Calculated properties

Within AM05, GaH5Na2 (P4/mmm) (cell parameters taken from Na2AlH5) is found to have a harmonic average of the effective mass of holes over crystal directions of 0.763 m_0. Within r2SCAN, GeIr4La2Si3 (P-4m2) is found to have a unit-cell parameter a of 4.228 Å, a lattice constant c of 9.995 Å, a density of 11.19 g/cm^3, a mean nearest-neighbor separation of 2.600 Å, a minimum first-shell distance around Si of 2.426 Å and a distance from silicon to the furthest atom in its first coordination sphere of 2.487 Å. Within LDA, C16H4Cl4N4 (P-1) (at 2 GPa) is found to have a calculated band gap of 1.5 eV. Cl6SnZn (R-3) (under biaxial strain of +1.5% in the (0001) plane) was studied in PBEsol, where its mean atomic volume equals 23 Å^3/atom. Zr2CdC (P63/mmc) was studied in HSE06, where its lowest Γ-point phonon frequency excluding acoustic modes (imaginary reported as negative) equals 36.54 cm⁻¹. Zr3Ti3GaBi2 (P-62m) (+2.4% biaxial strain in the (0001) plane) was studied in r2SCAN, where its density of states N(E) averaged over approximately E_F ± 0.2 eV equals 0.386 states/eV per atom, its strain-induced change in total energy equals 14.36 meV/atom and its mean in-plane stress σ_∥ (positive = tensile) equals 4.570 GPa. Cu2MgSSe3Si (Cm) (under biaxial strain of +1.6% in the (001) plane) was studied in HSE06, where its mean atomic volume equals 22 Å^3/atom. B2O9S2 (C2) (at p = 6 GPa) was studied in HSE06+D3, where its electron band mass equals 0.61 m_0. AlGa4N8ScY2 (Amm2) (-2% [001] uniaxial strain) was studied in BLYP, where its calculated band gap equals 1.6 eV. AgMn2SnTe4 (I-42m) was studied in PBEsol, where its density of states N(E) averaged over approximately E_F ± 0.2 eV equals 0.476 states/eV per atom and its largest atomic spin magnetic moment equals 3.880 Bohr magnetons. Within PBE0, Pb3Se7Zn4 (Cm) is found to have a mean atomic volume of 29 Å^3/atom. brookite (O2Ti) was studied in PBEsol, where its calculated min. direct gap equals 2.335 eV. Experiment gives it a band gap of 3.23 eV (brookite). Within PET-OMat-S (machine-learned potential), AgFe4MnSe8 (F-43m) (remark: not the ground state) is found to have an E_form of -0.2 eV atom⁻¹. Ge2Ni4Si2Zr3 (Immm) (under biaxial strain of +3% in the (010) plane) was studied in LDA, where its density of states N(E) averaged over approximately E_F ± 0.4 eV equals 0.446 states/eV per atom. Within r2SCAN, ReTa2 (I4/mmm) (cell parameters taken from Ta2Cr) is found to have a mean nearest-neighbor separation of 2.706 Å and an average distance from the Re site to its 8 nearest neighbors of 2.706 Å. Within r2SCAN, ReSe4Zr (Cmmm) is found to have a density of states N(E) averaged over approximately E_F ± 0.2 eV of 0.496 states/eV per atom, a spin polarisation in the vicinity of the Fermi level of -6.30 % and a largest atomic spin magnetic moment of 1.510 Bohr magnetons. KCdCO3H (P-6m2) was studied in PBEsol, where its E_form equals -1.2 eV atom⁻¹. Within HSE06, FeSi5 (I4/mcm) is found to have a density of states N(E) averaged over approximately E_F ± 0.4 eV of 0.342 states/eV per atom. GaRh2SiY (P4/nmm) was studied in AM05, where its density of states N(E) averaged over approximately E_F ± 0.2 eV equals 0.626 states/eV per atom. C14H14N4O6 (P-1) (+1.5% [100] uniaxial strain) was studied in r²SCAN+D3(BJ), where its mean atomic volume equals 9 Å^3/atom. Experimentally, unstrained C14H14N4O6 (P-1) has a volume of 8.87 Å³/atom (100 K, diffraction). Au3O4P (P-43m) was studied in MACE-MPA-0 (machine-learned potential) (remark: without LO-TO splitting), where its highest-frequency Γ mode without LO–TO splitting equals 844 cm⁻¹. Within PBEsol+SOC, HfNi4Si4Zr (Cmmm) is found to have a density of states N(E) averaged over approximately E_F ± 0.2 eV of 0.584 states/eV per atom. Within optB88-vdW, BrCsIRb (P4/mmm) (-1% [100] uniaxial strain) is found to have a strain-induced change in total energy of 0.084 meV/atom and a uniaxial tensile stress (negative in compression) of -0.053 GPa. fluorite-type O2Sn was studied in PBEsol+D3(BJ), where its mean atomic volume equals 11 Å^3/atom. As measured, O2Sn (P42/mnm) has a volume of 11.92 Å³/atom (diffraction). AlCr2LuO6 (R3) (cell parameters taken from ScCr2AlO6) was studied in PBEsol+DMFT, where its maximum long-time d-shell magnetic moment in the paramagnetic phase equals 2.898 Bohr magnetons and its largest equal-time local magnetic moment of any d shell equals 3.044 Bohr magnetons. Ta3Ti2W3 (Immm) (-0.8% [001] uniaxial strain) was studied in HISS, where its calculated band gap equals 0.0 eV. Within AM05, Fe3CoPtNi7 (Pmmm) (remark: doubtful: it includes the strain energy of another functional's geometry) is found to have an E_form of -0.1 eV atom⁻¹. InSbSeTe2 (R3m) was studied in M05, where its calculated band gap equals 1.3 eV. Cd6S2SeTe3 (P3m1) (under biaxial strain of -0.8% in the (10-10) plane) was studied in PBEsol, where its strain-induced change in total energy equals 0.889 meV/atom and its mean in-plane stress σ_∥ (positive = tensile) equals -0.539 GPa. Within HSE06, Co2Pb5 (R-3m) (on the lattice of Pt2Pb5) is found to have a density of states N(E) averaged over approximately E_F ± 0.2 eV of 0.476 states/eV per atom. Within HSE06+D3(BJ), C7H7ClO4 (P-1) (at 1 GPa) (remark: doubtful: the cell isn't fully relaxed) is found to have a calculated band gap of 3.6 eV. Within RS-DDH, TlNiAlF6 (P312) (+2.4% biaxial strain in the (0001) plane) is found to have a magnetic moment of 0.2 μB/atom.